Calculated properties

1. MoSeTe (R3m, no. 160): GW (G0W0 from PBE) computed electronic band gap 0.81 eV
2. MnPtSeTe (Pmma, no. 51), 1:1 superlattice: GGA-PBEsol (remark: not the ground state) mass per unit volume 9.660 g/cc, mean distance to the closest neighbouring atom 2.609 Å, cell length a 5.501 Å, cell parameter along the b axis 3.733 Å, unit-cell edge length c 7.643 Å, average distance d_avg from Te to the 6 nearest atoms 2.732 Å
3. wurtzite CdS (P6₃mc, no. 186): GGA-PBEsol hole effective mass (harmonic mean over directions) 0.323 m_e [observed: hole mass = 0.8 m_e (300 K)]
4. MoTe₂, freestanding sheet, parallel-stacked bilayer with Te in the hollow position: rev-vdW-DF2 bilayer E_bind per unit area 0.336 J m⁻²
5. CHf₂NTi₂ (I-4m2, no. 119), 1:1 superlattice: GGA-PBEsol formation energy per atom -0.98 eV per atom
6. wurtzite AlSb (P6₃mc, no. 186): r²SCAN mass per unit volume 4.179 g/cc, mean distance to the closest neighbouring atom 2.675 Å, cell length a 4.359 Å, unit-cell edge length c 7.185 Å, average distance d_avg from Al to the 4 nearest atoms 2.678 Å [observed: AlSb (F-43m): density = 4.26 g/cm³ (300 K)]
7. AlCdInS₄, freestanding sheet: PBE+D3(BJ) formation energy per atom -0.76 eV per atom
8. HfZrSe2Te2 (C2/m), 2 + 2 superlattice: PBE+D3(BJ) average DOS within approximately ±0.4 eV of the Fermi level 0.238 states/eV per atom
9. Mo₄TaW (Cmmm, no. 65), 1:1 superlattice: LAK average DOS within approximately ±0.4 eV of the Fermi level 0.471 states/eV per atom
10. CdSe₂Te₂Zn₃ (P3m1, no. 156): PET-OMat-S+D3(BJ) (machine-learned potential) formation energy per atom -0.45 eV per atom
11. BrClI₂K₄ (Cm, no. 8), 1:1 superlattice: LDA mass per unit volume 3.171 g/cc, mean distance to the closest neighbouring atom 3.173 Å, cell length a 15.22 Å, cell parameter along the b axis 4.594 Å, unit-cell edge length c 8.001 Å, lattice parameter β (conventional cell) 100.3 deg
12. BeFeNiSi (F-43m, no. 216): rSCAN average DOS within approximately ±0.4 eV of the Fermi level 0.410 states/eV per atom
13. HfSSe (P-3m1, no. 164), 4:4 superlattice: PBE+D3(BJ) C44 13.49 GPa, Poisson's ratio (Hill) 0.210
14. anti-Ruddlesden–Popper As₂Ca₄O (I4/mmm, no. 139): r²SCAN effective mass of electrons 0.30 m_e
15. CdPb₃Se₄ (C2/m, no. 12): LDA hole effective mass (harmonic mean over directions) 0.153 m_e
16. MoSe₂, freestanding sheet, bilayer, 180° twist, Se on top of Mo: LDA computed electronic band gap 1.09 eV
17. Sc2TaVAl2As2 (Pm), 1 + 1 superlattice: GGA-PBE average DOS within approximately ±0.4 eV of the Fermi level 0.469 states/eV per atom
18. CdHgZn2Se2Te2 (Pm), 1 + 1 superlattice: GGA-PBEsol average volume per atom 28.1 Å³/atom
19. GaInSSe (P2₁, no. 4), 2:2 superlattice: PET-OMAD-S (machine-learned potential) formation energy per atom -0.50 eV per atom
20. AlGaO₃ (Cm, no. 8), 2:2 superlattice: GGA-PBEsol (remark: doubtful) hole effective mass (harmonic mean over directions) 4.633 m_e
21. CoNi₂Pt (P2/m, no. 10): PW91 average DOS within approximately ±0.4 eV of the Fermi level 1.311 states/eV per atom, spin polarization around the Fermi energy -60.56 %, maximum spin magnetic moment on a single atom 1.739 μ_B
22. Ruddlesden–Popper Li₂O₇SrTa₂ (I4/mmm, no. 139): GGA-PBEsol mass per unit volume 6.750 g/cc, mean distance to the closest neighbouring atom 2.033 Å, cell length a 3.948 Å, unit-cell edge length c 18.17 Å, average distance d_avg from Ta to the 6 nearest atoms 1.984 Å [observed: a = 3.95, c = 18.2 Å (diffraction)]
23. GeSiTaY (Pmc2₁, no. 26), 1:1 superlattice: MACE-MPA-0 (machine-learned potential) bulk modulus 136 GPa
24. Al₂AsSb (P-4m2, no. 115), 4:4 superlattice: GGA-PBE effective mass of electrons 0.43 m_e
25. AsGaInP (Pmm2, no. 25), 1:1 superlattice: HSE06@PBE computed electronic band gap 0.98 eV
26. Ge₃S₂Se₂Sn (Pm, no. 6), 1:1 superlattice: PET-OMat-S (machine-learned potential) bulk modulus 34 GPa
27. TiSe2, sheet, two layers, parallel, Se over a deeper Se: PBE+D3(BJ) vacuum work function 5.33 eV
28. Ag₄CoCuSn₂ (Pm, no. 6), 2:2 superlattice: GGA-PBEsol total magnetic moment per atom 0.17 μB per atom
29. AlGa₂InO₆ (Cm, no. 8), 1:1 superlattice: SevenNet-l3i5 (machine-learned potential) Hill shear modulus 60.85 GPa, VRH-averaged elastic modulus E 160.3 GPa, highest Γ-point phonon frequency of the simulation cell 710.1 cm^-1, Poisson's ratio (Hill) 0.317, aggregate compressional wave velocity VP 6.478 km/s, S-wave velocity of the polycrystalline material 3.353 km/s
30. FeB-type TiSi (Pnma): r²SCAN average volume per atom 14.8 Å³/atom
31. O₆TeW (R-3, no. 148), 1:1 superlattice: GGA-PBEsol mass per unit volume 6.894 g/cc, mean distance to the closest neighbouring atom 1.902 Å, cell length a 5.087 Å, unit-cell edge length c 13.14 Å, average distance d_avg from Te to the 6 nearest atoms 1.914 Å, average distance d_avg from W to the 6 nearest atoms 1.900 Å
32. BAlAs2 (P3m1): LDA average volume per atom 17.6 Å³/atom